Computed values

* CsSbSe2 [P21/c]: rev-vdW-DF2 atomic volume 35.4 Å³ per atom [measured: volume 35.65 Å³/atom (diffraction)]
* paraelectric antimony sulphoiodide [Pnma]: PBE+D3, Reuss's bound, as under hydrostatic pressure bulk modulus K 21 GPa
* silver(I) iodate (AgIO3) [Pca21]: HSE06 atomic volume 16.3 Å³ per atom [measured: volume 15.94 Å³/atom (diffraction)]
* layered perovskite lanthanum dititanate [P21]: r²SCAN atomic volume 12.7 Å³ per atom [measured: volume 12.65 Å³/atom (diffraction)]
* CdI2-type vanadous chloride: r²SCAN V spin moment 2.44 Bohr magnetons
* alpha-elemental tin: GGA-PBE atomic volume 36.8 Å³ per atom [measured: volume 34.19 Å³/atom (diffraction)]
* D-type dierbium trisulfide: vdW-DF2 E_f -2.25 eV per atom
* bismuth tetrathiophosphate (BiPS4) [Ibca]: r2SCAN+rVV10 calculated Eg (direct) 1.78 eV
* trigonal trimagnesium dibismuthide: r2SCAN0 atomic volume 27.5 Å³ per atom
* fluorite-type strontium difluoride: MS2 (remark: without LO-TO splitting) highest optical phonon frequency at Γ 288 cm^-1 [measured: highest zone-centre phonon 383 cm⁻¹ (fluorite, 300 K)]
* EuAuSb [P63/mmc]: PBE0 a-axis lattice constant 4.706 Å, lattice parameter c 8.619 Å [measured: a = 4.669, c = 8.486 Å (Ni2In type, powder, X-ray diffraction)]
* uvarovite (Ca3Cr2Si3O12): vdW-DF-cx bulk modulus K 155 GPa [measured: bulk modulus 162 GPa (300 K, Brillouin scattering)]